- monoclinic Ga$_4$As$_2$NSb (#6): GGA-PBE density 5.418 g/cm³, mean distance to the nearest neighbour 2.265 Å, lattice constant a 5.526 Å, lattice constant b 3.925 Å, lattice constant c 7.976 Å, β of the conventional cell 90.41 °
- tetragonal Ca$_2$ZnH$_6$ (#139): PET-OMAD-S (machine-learned potential) bulk modulus 51 GPa
- Sn3GeO4 (Cm): rVV10 lattice constant a 5.169 Å, lattice constant b 4.657 Å, lattice constant c 11.89 Å, density 5.718 g/cm³, mean distance to the nearest neighbour 2.101 Å, β of the conventional cell 91.49 °
- HfSnS$_4$, sheet, +3% uniaxial strain along the shortest lattice vector: GGA-PBEsol ionization energy 6.61 eV
- trigonal LiNiSSe (#156): PET-OMat-S (machine-learned potential) shear modulus (Hill average) 30.87 GPa, Young's modulus (Hill average) 79.10 GPa, highest zone-centre vibration of the computed cell 335.2 cm⁻¹, Poisson's ratio (Hill average) 0.281, longitudinal speed of sound in a polycrystal 4.649 km/s, transverse speed of sound in a polycrystal 2.564 km/s
- rutile-type zirconium dioxide (#136), (100) in-plane biaxial strain of +1.2%: PET-OMat-S+D3(BJ) (machine-learned potential) energy relative to the unstrained cell 3.054 meV/atom, mean in-plane stress, positive in tension 3.210 GPa
- rhombohedral WTi$_2$V$_2$C$_5$ (#160), (0001) in-plane biaxial strain of +1.6%: GGA-PBEsol density of states within about 0.2 eV of the Fermi level 0.357 states/eV per atom
- tetragonal RbCuScN$_2$ (#115), +1% uniaxial strain parallel to [100]: GGA-PBEsol net moment 0.00 μB/atom
- YTaO4 (P-4m2), at 3 GPa: GGA-PBEsol change in volume -1.527 %
- rhombohedral ScGaAl$_2$O$_6$ (#146): CHGNet 0.3.0 (machine-learned potential) (remark: without LO-TO splitting) top optical phonon 657 cm-1
- orthorhombic nickel monosilicide (#62), under 8 GPa: GGA-PBEsol density of states within about 0.2 eV of the Fermi level 0.225 states/eV per atom
- ordered Sn$_{0.5}$Si$_{0.5}$SSe, sheet: GGA-PBEsol mean distance to the nearest neighbour 2.426 Å, height between the outermost atoms 2.954 Å, lattice constant a 3.533 Å, lattice constant b 6.196 Å, mean distance from the Si site to its 6 nearest neighbours 2.424 Å
- wurtzite boron arsenide, +2.4% (0001) biaxial strain, out-of-plane dimension fixed: GGA-PBEsol lowest optical phonon at the zone centre (negative if imaginary) 129.2 cm⁻¹, mean electronic relative permittivity 9.894
- orthorhombic Pb$_2$Ti$_2$N$_3$F$_3$ (#47): GGA-PBE density 7.511 g/cm³, mean distance to the nearest neighbour 2.176 Å, lattice constant a 3.977 Å, lattice constant b 4.003 Å, lattice constant c 8.460 Å, mean distance from the Ti site to its 6 nearest neighbours 2.052 Å
- w-BN (P63mc): GW (G0W0@PBEsol) calculated band gap 6.72 eV; vs expt.: BN (hexagonal (α-BN), P63/mmc): band gap = 6.0 eV (approximate)
- hexagonal GeSb (germanium antimonide) (#194): LDA (remark: doubtful) energy relative to the rocksalt structure 34.98 meV/atom
- monoclinic CoPtSi$_2$ (#4), (010) in-plane biaxial strain of +1.5%: GGA-PBE density of states within about 0.2 eV of the Fermi level 0.399 states/eV per atom, energy relative to the unstrained cell 2.447 meV/atom, mean in-plane stress, positive in tension 1.868 GPa
- cubic Pb$_2$NiWO$_6$ (lead nickel tungstate) (#225): r²SCAN lattice constant a 7.947 Å, density 9.966 g/cm³, mean distance to the nearest neighbour 2.115 Å, shortest distance from Pb to its first shell of neighbours 2.810 Å, longest distance from Pb to its first shell of neighbours 2.810 Å; vs expt.: a = 7.977 Å (cubic perovskite, 298 K, synthesised at high pressure, X-ray powder diffraction)
- orthorhombic VWCN (#25): GGA-PBE volume 9.7 Å³/atom
- In4B2N3P3 (P3m1): rev-vdW-DF2 density 5.331 g/cm³, mean distance to the nearest neighbour 2.083 Å, lattice constant a 3.257 Å, lattice constant c 20.88 Å, mean distance from the In site to its first shell of neighbours 2.736 Å
- CoAg3Cu2Sn6 (P-3m1): LDA volume 19.3 Å³/atom
- monoclinic LiScBi$_2$O$_7$ (#5): GGA-PBE elastic Debye temperature 326.3 K
- hexagonal ordered Si$_{0.5}$Ge$_{0.5}$ (#187), (10$\bar{1}$0) in-plane biaxial strain of -0.5%: r²SCAN lattice constant c 6.420 Å, density 3.955 g/cm³, mean distance to the nearest neighbour 2.373 Å, shortest distance from Si to its first shell of neighbours 2.356 Å, longest distance from Si to its first shell of neighbours 2.394 Å, strain normal to the (10-10) plane 0.199 %
- 3R-MoS2 (R3m), at 1 GPa: GFN1-xTB (tight binding) (remark: doubtful: it relaxed to a cell whose proportions differ from the given one's by over 8%) volume 17.5 Å³/atom; vs expt.: MoS2 (R3m) at ambient pressure: volume = 17.61 Å³/atom (diffraction)